{"formula": "Na4OI2", "sg": "I4/mmm", "case": "(100) face, 6.9 Å film", "xc": "MS-PBEl", "theoretical smallest valence-to-conduction band gap at the same k-point [eV]": 2.326}
{"formula": "half-Heusler ZrPdGe", "xc": "DFT-HSE06", "theoretical smallest valence-to-conduction band gap at the same k-point [eV]": 1.708}
{"formula": "In7GaSe5S3", "sg": "Pm", "case": "sheet, 2 layers", "xc": "HSE06+D3(BJ)", "theoretical smallest valence-to-conduction band gap at the same k-point [eV]": 2.001, "directional harmonic mean hole mass ⟨1/mh*⟩⁻¹ [m_e]": 3.644}
{"formula": "cesium fluoroborate (CsBF4)", "sg": "Pnma", "case": "(001) face, 11.5 Å film", "xc": "HISS", "theoretical smallest valence-to-conduction band gap at the same k-point [eV]": 10.36}
{"formula": "γ-tellurium(IV) oxide", "sg": "P2_12_12_1", "case": "(100) face, 8.6 Å film", "xc": "DFT-r2SCAN", "theoretical smallest valence-to-conduction band gap at the same k-point [eV]": 3.056, "observed": "bulk TeO2 (alpha-TeO2 (paratellurite), P41212): smallest direct gap 3.79 eV (powder, diffuse reflectance spectroscopy)"}
{"formula": "InAl3P2As2", "sg": "R3m", "case": "(11-20) surface, 4.0 Å film", "xc": "DFT-HSE06", "theoretical smallest valence-to-conduction band gap at the same k-point [eV]": 2.872}
{"formula": "Na3Ba3AsSb2", "sg": "P-62m", "case": "(10-10) face, 21.6 Å film", "xc": "DFT-HSE06", "theoretical smallest valence-to-conduction band gap at the same k-point [eV]": 1.009}
{"formula": "Ba2HgPSb", "sg": "P2_1/m", "xc": "HISS+SOC", "theoretical smallest valence-to-conduction band gap at the same k-point [eV]": 1.030}
{"formula": "tellurium (Te)", "sg": "P3_121", "case": "(0001) face, 6.0 Å film", "xc": "DFT-HSE06", "theoretical smallest valence-to-conduction band gap at the same k-point [eV]": 1.159, "observed": "bulk Te (P3121): band gap 0.33 eV"}
{"formula": "vacancy-ordered double perovskite K2TiCl6", "sg": "Fm-3m", "case": "(111) surface, 22.5 Å film", "xc": "HISS", "theoretical smallest valence-to-conduction band gap at the same k-point [eV]": 4.190}
{"formula": "HfSn4S9Se", "sg": "Cm", "xc": "HSEsol", "theoretical smallest valence-to-conduction band gap at the same k-point [eV]": 1.662}
{"formula": "InTiF5", "sg": "Imm2", "xc": "HSE12", "theoretical smallest valence-to-conduction band gap at the same k-point [eV]": 3.319, "directional harmonic mean hole mass ⟨1/mh*⟩⁻¹ [m_e]": 0.911}
{"formula": "InClBr2", "sg": "P1", "xc": "mTASK", "theoretical smallest valence-to-conduction band gap at the same k-point [eV]": 4.590}
{"formula": "Cs3Cl2Br", "sg": "P-3m1", "case": "(11-20) face, 12.4 Å film", "xc": "PBEsol+D3(BJ)", "theoretical smallest valence-to-conduction band gap at the same k-point [eV]": 4.339}
{"formula": "rutile SnO2", "sg": "P42/mnm", "case": "(101) surface, 5.3 Å film", "xc": "DFT-HSE06", "theoretical smallest valence-to-conduction band gap at the same k-point [eV]": 2.443, "observed": "bulk SnO2 (rutile, P42/mnm): band gap 3.7 eV"}
{"formula": "zinc metagermanate (ZnGeO3)", "sg": "Pnma", "case": "(100) face, 7.6 Å film", "xc": "DFT-PBEsol", "theoretical smallest valence-to-conduction band gap at the same k-point [eV]": 1.512}
{"formula": "Al5P4As", "sg": "Cm", "case": "(010) surface, 7.8 Å film", "xc": "TM", "theoretical smallest valence-to-conduction band gap at the same k-point [eV]": 1.572}
{"formula": "LaYCu2O4", "sg": "P-3m1", "case": "(11-20) surface, 9.2 Å film", "xc": "DFT-HSE06", "theoretical smallest valence-to-conduction band gap at the same k-point [eV]": 3.399}
{"formula": "Hf2SnSe5Te", "sg": "Cm", "case": "nanosheet, 1 layer", "xc": "HSE06+D3", "theoretical smallest valence-to-conduction band gap at the same k-point [eV]": 1.357}
{"formula": "Ag2GeS2Se", "sg": "Cmc2_1", "case": "(110) face, 6.0 Å film", "xc": "DFT (LDA)", "theoretical smallest valence-to-conduction band gap at the same k-point [eV]": 1.603}
{"formula": "CsMgTlCl6", "sg": "P312", "xc": "HISS+SOC", "theoretical smallest valence-to-conduction band gap at the same k-point [eV]": 4.278}
{"formula": "Cs2SnBr4I2", "sg": "I4/mmm", "case": "(100) face, 15.9 Å film", "xc": "DFT-HSE06", "theoretical smallest valence-to-conduction band gap at the same k-point [eV]": 2.121, "observed": "Cs2SnBr4I2 (alloy, Fm-3m): band gap 1.63 eV (film, from diffuse reflectance spectra)"}
{"formula": "SrGeSe3", "sg": "C2/m", "case": "(001) face, 14.1 Å film", "xc": "DFT-HSE06", "theoretical smallest valence-to-conduction band gap at the same k-point [eV]": 2.496}
{"formula": "CdSn4Te5", "sg": "I4/m", "case": "(100) surface, 9.8 Å film", "xc": "DFT-HSE06", "theoretical smallest valence-to-conduction band gap at the same k-point [eV]": 0.964}
{"formula": "ordered CdS0.5Te0.5", "sg": "Pmc2_1", "case": "(010) face, 22.5 Å film", "xc": "DFT-HSE06", "theoretical smallest valence-to-conduction band gap at the same k-point [eV]": 1.427}
{"formula": "CaPSe3", "sg": "P21/c", "case": "(110) surface, 9.0 Å film", "xc": "DFT-HSE06", "theoretical smallest valence-to-conduction band gap at the same k-point [eV]": 0.976}
{"formula": "RbLiTeCl6", "sg": "P312", "case": "(11-20) face, 6.6 Å film", "xc": "HSE12s", "theoretical smallest valence-to-conduction band gap at the same k-point [eV]": 2.900}
{"formula": "In3Ga2As3Sb2", "sg": "Imm2", "xc": "HISS", "theoretical smallest valence-to-conduction band gap at the same k-point [eV]": 0.466}
{"formula": "Th2N2Se", "sg": "P-3m1", "xc": "HISS", "theoretical smallest valence-to-conduction band gap at the same k-point [eV]": 2.916}
{"formula": "BeZn3SeTe3", "sg": "Cm", "case": "(010) face, 10.3 Å film", "xc": "HISS", "theoretical smallest valence-to-conduction band gap at the same k-point [eV]": 3.070}
{"formula": "Sc2BiSbO8", "sg": "Cmmm", "xc": "DFT-HSE06", "theoretical smallest valence-to-conduction band gap at the same k-point [eV]": 2.150, "directional harmonic mean hole mass ⟨1/mh*⟩⁻¹ [m_e]": 1.652}
{"formula": "CuBSe2", "sg": "Pna2_1", "xc": "N12-SX", "theoretical smallest valence-to-conduction band gap at the same k-point [eV]": 2.974}